First-principles data

TbSBr (P4/nmm, #129); SevenNet-0 (machine-learned potential); minimum optical phonon frequency ω_min at the Γ point (imaginary modes negative): -44.11 cm⁻¹
MgTe (F-43m); PET-OMAD-S (machine-learned potential); atomic volume: 33 Å3/atom [experiment: MgTe (P63mc): volume = 33.00 Å³/atom (diffraction)]
AlB2-type MnB2 (P6/mmm); DFT-HSE06; net magnetic moment μ: 0.0 μB/atom [experiment: saturation moment per atom = 0.0833 μB (AlB2 type, bulk magnetic measurements)]
Co2HfGa (P4/mmm, #123), biaxial ε∥ = -1.5%, (001) plane; r2SCAN-L; computed Eg: 0.0 eV
LaYCdZn (P4mm); N12; electronic DOS in a window of about ±0.2 eV centered on the Fermi energy: 1.148 states/eV per atom; avg. Fermi velocity vF: 2.131 10⁵ m/s; arithmetic mean of the Voigt and Reuss shear moduli: 22.32 GPa; isotropic Young's modulus in the Voigt–Reuss–Hill (VRH) scheme: 58.69 GPa; elastic constant C11: 66.48 GPa; elastic constant C12: 44.33 GPa
trirutile MgBi2O6, biaxial ε∥ = +1%, (001) plane; BEEF-vdW; strain energy per atom: 1.247 meV atom⁻¹; ⟨σ∥⟩ (tension positive): 1.768 GPa
theta-Al2O3, uniaxial [010] strain of -1.5%, laterally clamped; DFT-r2SCAN; minimum optical phonon frequency ω_min at the Γ point (imaginary modes negative): 193.9 cm⁻¹; average ε∞: 2.966; directionally averaged long-wavelength refractive index: 1.722 [experiment: unstrained Al2O3 (amorphous): electronic permittivity = 3.2; unstrained Al2O3 (sapphire, R-3c): refractive index = 1.76 (birefringent)]
LaCuSb (P63/mmc); DFT-HSE06 (remark: doubtful: it includes the strain energy of another functional's geometry); formation energy: -1.0 eV/atom
Ga3B4As7 (R3m, #160); DFT-PBEsol (remark: without LO-TO splitting); highest-frequency Γ mode without LO–TO splitting: 655 cm⁻¹
Mg2SSe (P-4m2, #115); DFT (LDA); computed direct band gap: 2.741 eV
KNaH4N2 (Pm, #6); r2SCAN+D4; conduction-band effective mass: 0.45 m_0
Mg2HgZn3Se6 (P3m1); DFT-r2SCAN; formation energy: -0.9 eV/atom
SnSi5C6 (Pmm2, #25); DFT-PBEsol; formation energy: -0.1 eV/atom
ScAl5N6 (P3m1); M11-L; computed Eg: 3.4 eV
monoclinic AlNbO4; DFT-r2SCAN; arithmetic mean of the Voigt and Reuss shear moduli: 83.43 GPa; isotropic Young's modulus in the Voigt–Reuss–Hill (VRH) scheme: 218.9 GPa; Poisson's ratio from the Hill-averaged bulk and shear moduli: 0.312; longitudinal sound speed in the polycrystalline material: 8.394 km/s; polycrystalline transverse sound velocity: 4.388 km/s
BaPt3Ge2 (P6/mmm, #191); DFT-r2SCAN; atomic volume: 20 Å3/atom
BaSrLa4Zn2O10 (I422); SevenNet-l3i5+D3(BJ) (machine-learned potential); atomic volume: 15 Å3/atom
YTaO4 (I4_1/amd, #141), using the YVO4 cell parameters; HSE06+BSE; Eb^exc of the direct-exciton ground state: 0.752 eV; EX (lowest bright state): 5.856 eV; index of refraction at 589 nm (excitons included): 2.042
Ca4Pt2FeNiN2 (I4/mmm, #139), biaxial ε∥ = -0.8%, (001) plane; DFT-r2SCAN; atomic volume: 17 Å3/atom
Mn2CdHgS3Se (Pm, #6), using the Zn2CdHgS3Se cell parameters; EV93; net magnetic moment μ: 1.3 μB/atom
SnGe5S2Te4 (Cm, #8), uniaxial [100] strain of -1%; DFT-PBEsol; computed direct band gap: 0.321 eV
Ti3Pt2Au (P4/mmm); DFT-PBEsol; atomic volume: 16 Å3/atom
BeInAlSe3S (P1, #1); DFT-r2SCAN; average ε∞: 5.809; directionally averaged long-wavelength refractive index: 2.410
HfAuLi2 (F-43m, #216), using the HfAuZn2 cell parameters; SCAN; electronic DOS in a window of about ±0.2 eV centered on the Fermi energy: 1.199 states/eV per atom; avg. Fermi velocity vF: 1.457 10⁵ m/s